First-principles data

Experimentally, LiGaS2 (orthorhombic Pna21) has a band gap of 4.15 eV (single crystal, optical absorption). At the HSE06 level, lithium thiogallate in I-42d, No. 122 shows a calculated direct gap Eg,dir of 4.196 eV.